TaCo2 (Fd-3m): theory against experiment

Volume
- measured: 12.59 Å³/atom (diffraction)
- calculated, OFR2: 12.19 Å³/atom
- calculated, MACE-MPA-0 (machine-learned potential): 12.75 Å³/atom
- calculated, PBE: 12.63 Å³/atom
- calculated, SevenNet-0 (machine-learned potential): 12.71 Å³/atom
- calculated, optB86b-vdW: 12.38 Å³/atom
- calculated, revTPSS: 12.23 Å³/atom
- calculated, SevenNet-l3i5 (machine-learned potential): 12.67 Å³/atom
- calculated, TM: 12.33 Å³/atom
- calculated, PBEsol: 12.19 Å³/atom
- calculated, optPBE-vdW: 12.71 Å³/atom
- calculated, AM05: 12.14 Å³/atom
- calculated, rVV10: 12.87 Å³/atom
- calculated, LDA: 11.91 Å³/atom
- calculated, EAM (force field): 13.02 Å³/atom

Lattice constant a
- measured: 6.72 Å (MgCu2 type (C15))
- calculated, PBEsol: 6.639 Å
- calculated, LDA: 6.588 Å